YN (yttrium nitride) (P6_3/mmc), under +1.5% shear between [1-100] and [11-20] by PBEsol → lowest zone-centre optic mode frequency (negative when imaginary) 122.0 cm⁻¹
TiGeO4 (I41/a) by PBEsol → average volume per atom 9.4 Å3/atom
Ca2Zn3Se4Te (Imm2) by PBEsol (remark: without LO-TO splitting) → maximum zone-center phonon frequency (no LO-TO splitting) 272 cm⁻¹
ordered BeZn0.25Cd0.75Se2 (P1) by PBEsol → average volume per atom 21.1 Å3/atom
RuNi2Cu (P-6m2), uniaxially strained by -2.25% along [1-100], zero transverse strain by r²SCAN → calculated VBM–CBM gap 0.00 eV
ordered PbS0.25Se0.75 (R-3m) by MS-B86bl (remark: doubtful: it includes the strain energy of another functional's geometry) → formation energy -0.46 eV atom⁻¹
Ba2SeH2 (I4/mmm) by HSE06 → formation energy -1.22 eV atom⁻¹
ordered Cd0.75Mg0.25S0.75Se0.25 (R3m) by PBEsol → average volume per atom 25.0 Å3/atom
ordered LaTa0.5Nb1.5Ru2 (C222) by PET-OMat-S (machine-learned potential) → bulk modulus 127 GPa
RuCo2Al3 (P4/mmm) by PBEsol → formation energy -0.62 eV atom⁻¹
Hf2V3NbN6 (P-6m2) by r2SCAN+rVV10 → calculated VBM–CBM gap 0.00 eV
Al3PAsSb (P3m1) by PBEsol → C33 135.8 GPa, C44 31.18 GPa, Voigt-Reuss-Hill Poisson ratio ν_VRH 0.273, calculated Vickers hardness (empirical relation) 5.500 GPa, isotropic aggregate V_P 5.721 km/s, polycrystalline shear wave velocity 3.198 km/s
Cu6TeSe6 (R-3m) by r²SCAN → ρ 5.968 g/cm3, average nearest-neighbour interatomic distance 2.527 Å, lattice parameter a 11.63 Å, lattice parameter c 7.008 Å, average distance from the Cu site to its 6 nearest neighbors 2.545 Å
ScAgPdIn (F-43m) by LDA (VWN) → DOS near E_F (about ±0.2 eV) 0.564 states/eV per atom, mean magnitude of the group velocity on the Fermi surface 5.212 10⁵ m/s
ordered Sr0.5Ca0.5SnS2 (P2/m) by vdW-DF2 → electron effective mass m* 0.28 m0
Ti2GaGe3 (Amm2), +2.4% biaxial strain parallel to (001) by HSEsol → strain energy 16.85 meV per atom, average of the two in-plane principal stresses (tension taken as positive) 7.048 GPa
La2Zn3Al (Cm) by HSE06 → average volume per atom 23.1 Å3/atom
Ag2GaBS4 (I-4) by HSE06 → calculated E_g^dir 2.944 eV
LaRuSi3 (Fmm2) by SOGGA → calculated VBM–CBM gap 0.00 eV [measured: LaRuSi3 (I4mm): band gap 0 eV (a metal, no gap)]
MgTlO6Br (P312) by r²SCAN → average volume per atom 11.5 Å3/atom
Sc4Au3Tl (R-3m), at p = 3 GPa by HSE06 → lowest zone-centre optic mode frequency (negative when imaginary) 23.78 cm⁻¹
ZnCd5O6 (R32) by OFR2 (remark: doubtful: the cell and its end members may not have kept one structure) → energy relative to the composition-weighted average of CdO and ZnO in their P63/mmc forms 20.34 meV per atom
PtTe (P63/mmc) by r²SCAN → average volume per atom 21.9 Å3/atom [measured: volume 19.93 Å³/atom (diffraction)]
Y2IrNi3 (R-3m) by PBEsol → lowest zone-centre optic mode frequency (negative when imaginary) 106.8 cm⁻¹